Simulation summary

r²SCAN predicts that the radium fluoride RaF2 (space group #225) has a mass per unit volume of 6.72 g cm⁻³, an energy relative to competing phases of -824 meV/atom and a cohesive energy of 5.15 eV per atom. In the lab, it shows a density of 6.7 g/cm³ (cubic, 298 K).
the Wannier-Mott model (on r²SCAN's masses and permittivity) gives AgAlSnSe4 (space group I-4) (remark: by the Wannier-Mott model) a calculated exciton binding energy included in the optical gap of 0.04 eV.
GGA-PBEsol gives FeB-type ThSi a modulus of rigidity of 41 GPa and a Young's modulus of 109 GPa.
r²SCAN predicts that Pr2C2Te (space group #15) (remark: 4f moments left out) has a total magnetic moment per atom of 0.00 Bohr magnetons per atom.
r²SCAN+U gives a (311)-oriented surface of potassium manganese oxide K2MnO3 (space group #63) a γ_surf of 0.56 J/m2.
r²SCAN predicts that HoTi2Ga4 intermetallic (space group #139) has a mass per unit volume of 7.30 g cm⁻³, an energy relative to competing phases of 13 meV/atom and a Fermi-level density of states of 0.51 per eV per atom.
r²SCAN gives ThNi intermetallic (space group #63) a total magnetic moment per atom of 0.00 Bohr magnetons per atom.
r²SCAN predicts that ζ-Mn2N (space group Pbcn) has a bulk modulus K of 111 GPa.
G0W0 with the Wannier-Mott model (from r²SCAN) gives ordered In0.75Al0.25N (space group #8) (remark: with the binding by the Wannier-Mott model) a calculated optical gap E_opt from G_0W_0 plus the Bethe-Salpeter equation of 1.50 eV and a lowest zero-momentum exciton energy EX (G0W0/BSE) of 1.50 eV.
r²SCANh predicts that Li2MnWO6 (space group R3) has a maximum on-site magnetic moment of 2.46 Bohr magnetons, a saturation magnetic polarisation Js of 0.00 T and an energetic preference for ferromagnetism over the lowest-lying alternative ordering of -5 meV per magnetic atom.
the RPA on the bulk modulus (on r²SCAN's orbitals) gives TaOs3 intermetallic (space group #194) a RPA bulk modulus of 354 GPa.
G0W0 with the Bethe-Salpeter equation (from r²SCAN) predicts that Li2ZrTeO6 (space group R3) (remark: estimated for the indirect exciton, with the direct one at 5.15 eV) has a calculated optical gap E_opt from G_0W_0 plus the Bethe-Salpeter equation of 4.82 eV. Experiment gives it a band gap of 4.08 eV.
PBEsol+DMFT at 600 K with a fixed double counting gives Co2MnSn (space group F-43m) (double counting: fixed, bands: pbesol, kelvin: 600) a relative DMFT spectral weight of the magnetic ions at the poorer gap edge (taken as 0 for no gap or a gap set by a wide band) of 0.00 % and a site-averaged persistent magnetic moment μ_Mn in DMFT of 3.19 Bohr magnetons.
r²SCAN predicts that rock-salt ScSe has a modulus of rigidity of 44.6 GPa and a Young's modulus of 115 GPa.
GGA-PBEsol gives Ag2Au3 (space group P4/m) an enthalpy of formation of -0.06 eV per atom.
HSE gives Ce2Cu2Hg intermetallic (space group #65) a calculated band gap of 0.00 eV.
r²SCAN+U gives the barium neodymium nickel oxide BaNd2NiO5 (space group #71) (remark: 4f levels left out) a calculated band gap of 2.57 eV.
r²SCAN gives Zr2Ga intermetallic (space group #140) a modulus of rigidity of 58 GPa and a Young's modulus of 149 GPa.
r²SCAN predicts that BeSiAsP (space group #24) has a cell volume per atom of 17.8 A^3/atom.
diffusion Monte Carlo on cohesion (with LDA's fixed nodes) gives Rb2Ba(CO3)2 (space group #166) an atomisation energy per atom calculated with diffusion QMC of 5.34 eV per atom.
r²SCAN predicts that a (011)-oriented surface of CeNi6Zn6 intermetallic (space group #71) (spin-restricted) has a workfunction of 4.47 eV.
HSE gives the copper iron iodide Cu2FeI4 (space group #121) a calculated band gap of 2.60 eV.
r²SCAN gives a (010)-oriented surface of manganese germanide Mn5Ge (space group #2) a γ_surf of 1.35 J/m2.
r²SCAN+U predicts that the iron oxide Fe38O39 (space group #2) has an enthalpy of formation of -1.44 eV per atom.